First-principles data

Crystal	Symmetry	Theory	Remark	Result	expt.
Bi2SO6	Cmce, orthorhombic	GGA-PBEsol	doubtful	effective mass of electrons 0.89 m_0	-
LiGaSe2	Ibam	r2SCAN+D3(BJ)	-	V/N 22 Å3/atom	LiGaSe2 (Pna21): volume = 22.98 Å³/atom (diffraction)